Calculated properties

At the r2SCAN and r2SCAN+rVV10 level, LaCu3Te3 (No. 148) shows a static dielectric constant of 17.2.
According to r²SCAN, Cu2MgGeSe4 (No. 121) has a static dielectric constant of 11.6.
At the r²SCAN level, Hg2PO3F (Ibam) shows a static dielectric constant of 9.3.
According to r²SCAN, Sr2Pd3O8 (No. 166) has a static dielectric constant of 10.7.
At the r2SCAN+U and HSE06 level, quadruple perovskite PrCu3Fe4O12 shows a static dielectric constant of 20.7.
According to r2SCAN and r2SCAN+rVV10, Al2Te5 (Cmc21) has a static dielectric constant of 30.8.
At the r2SCAN+U and HSE06 level, Ca2NiIrO6 (P21/c) shows a static dielectric constant of 17.1.
At the r²SCAN level, Bi14Mo5O36 (No. 5) shows a static dielectric constant of 37.3.
At the r2SCAN and HSE06 level, Er2Cu(SO4)2(TeO3)2 (No. 2) shows a static dielectric constant of 9.3.
At the r²SCAN level, Sr2P7Br (No. 198) shows a static dielectric constant of 24.1.
At the r²SCAN level, BiAu3O6 (C2/m) shows a static dielectric constant of 20.4.
According to r²SCAN, BiInO3 (Pna21) has a static dielectric constant of 44.7. As measured, BiInO3 (Pnma) has a static permittivity of 45 (film, impedance analyser).
According to r2SCAN and r2SCAN+rVV10, Cu3TaTe3S (No. 160) has a static dielectric constant of 8.5.
At the r2SCAN+U and HSE06 level, MgMnF6 (No. 148) shows a static dielectric constant of 5.2.
At the r²SCAN level, Ag5BiF8 (No. 119) (remark: has imaginary modes) shows a static dielectric constant of 14.0.
According to r2SCAN+U+rVV10 and HSE06, double perovskite cesium sodium iron chloride (No. 225) has a static dielectric constant of 6.8.
According to r²SCAN, Ca2Al2SiO7 (P21) has a static dielectric constant of 9.4. As measured, Ca2Al2SiO7 (gehlenite, P-421m) has a static permittivity of 8.2 (298 K, at 1 MHz).
At the r2SCAN+U+rVV10 and HSE06 level, FeCl2 (C2/m) shows a static dielectric constant of 6.2.
At the r²SCAN level, AuInS (No. 14) shows a static dielectric constant of 18.6.
According to r²SCAN, Na5Y4Si4O16F (No. 82) has a static dielectric constant of 11.5.
According to r2SCAN+rVV10 and HSE06, Au3F8 (No. 14) has a static dielectric constant of 4.7.
At the r2SCAN and r2SCAN+rVV10 level, Pb6LaO7Cl (No. 12) shows a static dielectric constant of 18.7.
According to r2SCAN and r2SCAN+rVV10, cadmium dihydroxide (No. 164) has a static dielectric constant of 7.6.
At the r²SCAN level, Ca2LaTaN4 (Pmn21) shows a static dielectric constant of 13.0.